Calculations on LaPd2GaGe (space group P4/nmm) with DFT (PBEsol) yield a ΔH$_f$ of -0.88 eV per atom.
Calculations on In3GaP2Sb2 (space group Amm2) with PET-MAD-S 1.6+D3(BJ) (machine-learned potential) yield a ΔH$_f$ of -0.22 eV per atom.
With PET-OMAD-S (machine-learned potential), we obtain for Al$_6$AuLa (space group P4/mmm) a ΔH$_f$ of -0.30 eV per atom.
With hybrid DFT (HSE06), we obtain for PtWNb$_6$ (space group I4/mmm) (remark: doubtful: it includes the strain energy of another functional's geometry) a ΔH$_f$ of -0.19 eV per atom.
Calculations on InAlAg$_2$La (space group P4/mmm) with DFT (r2SCAN) yield a ΔH$_f$ of -0.38 eV per atom.
Calculations on Au$_2$RbCsS$_4$ (space group P4/m) with hybrid DFT (HSE06) yield a ΔH$_f$ of -0.60 eV per atom.
Calculations on BiKO$_2$ (space group C2/c) with MACE-MPA-0 (machine-learned potential) yield a ΔH$_f$ of -1.53 eV per atom.
Calculations on Ni$_6$Au$_3$Pd$_2$Mn (space group Pmm2) with MACE-MPA-0 (machine-learned potential) yield a ΔH$_f$ of 0.08 eV per atom.
Calculations on HfTaV2Ge2 (space group Cmcm) with MACE-MPA-0 (machine-learned potential) yield a ΔH$_f$ of -0.48 eV per atom.
With DFT (PBEsol), we obtain for Al$_4$Ni$_8$Ti$_2$ScZr (space group I4/mmm) a ΔH$_f$ of -0.64 eV per atom.
In experiments on Tl3AgTe2 (P21/c), the formation enthalpy is -147.3 kJ/mol (298 K, EMF). Calculations on Tl$_3$AgTe$_2$ (space group P2$_1$/c) with PET-OMat-S (machine-learned potential) yield a ΔH$_f$ of -0.28 eV per atom.
Experiment gives MoO3 (orthorhombic, Pnma) a formation enthalpy of -745.17 kJ/mol, or -1.9308 eV/atom (298.15 K, combustion calorimetry). With DFT (r2SCAN), we obtain for molybdenum(VI) oxide (MoO$_3$) (space group P4/nmm) a ΔH$_f$ of -2.09 eV per atom.